Computed values

- LiSbBr6 [No. 148]: r2SCAN+rVV10 calculated Eg 1.1 eV
- K2LiCoBr6 [P-3m1]: HSE06 hybrid DFT calculated Eg 2.4 eV
- Mn10O9 [No. 81]: r2SCAN meta-GGA calculated Eg 1.3 eV
- KNi2Se2 [I4/mmm]: r2SCAN+rVV10 calculated Eg 0.0 eV [expt.: band gap 0 eV (a metal, no gap)]